First-principles data

We ran r2SCAN+U+rVV10 on TiPb₃O₄ (space group Pnma) and found that its magnetization M is 0.00 μ_B/atom.

We ran r2SCAN on Os₂Ca₂O₇ (space group C2) and found that its cell volume per atom is 12.2 Å³ per atom. In the lab, Os2Ca2O7 (Imma) shows a volume of 12.22 Å³/atom (diffraction).

When TiTaMn4 (space group F-43m) is calculated with r2SCAN, the shear modulus of elasticity is 95 GPa and the Young's modulus is 229 GPa.

When MnSrO₃ (space group P6₃/mmc) is calculated with r2SCAN+U, the D_calc is 5.61 g/cc and the decomposition energy (negative if stable) is 16 meV atom⁻¹.